Computed values

Crystal & Symmetry & Case & Functional & Remark & Result & experiment \\
\hline
HgBiOSe & C2, #5 & - & WC & - & ΔE_f -0.65 eV per atom & - \\
beta-HgS & - & - & r2SCAN meta-GGA & - & volumetric mass density 7.416 g/cm³; nearest-neighbor distance averaged over all atoms 2.567 angstrom; unit-cell parameter a 5.929 angstrom; mean separation ⟨d⟩ between mercury and its 4 closest neighbors 2.567 angstrom & density 7.712 g/cm³ (metacinnabar, X-ray), a = 5.852 Å (sphalerite, 298 K) \\
BeCd₄Se₃Te₂ & Imm2, #44 & - & r2SCAN+D4 & doubtful & average high-frequency dielectric constant 6.883; orientationally averaged refractive index in the long-wavelength limit 2.624 & - \\
Pd₂B & C2/m, #12 & - & HSE06 hybrid DFT & - & cell volume per atom 11.9 Å3/atom & Pd2B (Pnnm): volume 12.47 Å³/atom (diffraction) \\
In₅Br₃I₂ & C2/m, #12 & - & DFT-LDA & - & theoretical energy band gap 0.44 eV & - \\
Sc2GaAlN4 & P4/mmm & - & PET-MAD-S 1.6 (machine-learned potential) & without LO-TO splitting & top zone-centre optical mode 747 cm⁻¹ & - \\
delta-GaSe & - & - & CHGNet 0.3.0+D3(BJ) (machine-learned potential) & - & cell volume per atom 23.8 Å3/atom & volume 24.41 Å³/atom (diffraction) \\
Sc2MnNi2Sn & P-3m1 & - & MACE-MPA-0 (machine-learned potential) & without LO-TO splitting & top zone-centre optical mode 217 cm⁻¹ & - \\
Ag2TiSeTe2 & Cmc21 & - & r2SCAN meta-GGA & - & cell volume per atom 29.4 Å3/atom & - \\
Ag₂Rh₅ & I4/mmm, #139 & under uniaxial strain of +1% in the [001] direction & r2SCAN meta-GGA & - & avg. transverse strain ε_T -0.293 % & - \\
NaNbS₃ & R3̄, #148 & - & vdW-DF-cx & - & elastic stiffness constant C33 37.38 GPa; elastic stiffness constant C44 11.15 GPa; ν_H 0.317; v_L (polycrystal) 4.189 km s⁻¹; transverse wave speed c_T in a polycrystalline solid 2.169 km s⁻¹; Θ_D (elastic) 256.5 K & - \\
Cd₂HgSSe₂ & P3m1, #156 & - & r2SCAN+SOC & - & theoretical minimum direct energy gap 0.305 eV & - \\
RbLiSnCl₆ & P312, #149 & under 2 GPa & r2SCAN+D3(BJ) & - & total (electronic + ionic) dielectric constant 5.5 & - \\
LaRuZnB₂ & I4̄m2, #119 & - & DFT-LDA & - & electronic DOS in a window of about ±0.2 eV centered on the Fermi energy 0.661 states/eV per atom & - \\
ZrIrCoAl & F4̄3m, #216 & - & BEEF-vdW & - & lowest Γ-point phonon frequency excluding acoustic modes (imaginary reported as negative) 161.6 cm⁻¹ & - \\
MoP & P-6m2 & +1.5% shear strain between [11-20] and [1-100] & PBEsol+DMFT & - & largest persistent d-electron local moment in the paramagnet 0.085 μB; largest unscreened (instantaneous) d-shell local moment 1.717 μB; quasiparticle mass enhancement 1.091 & - \\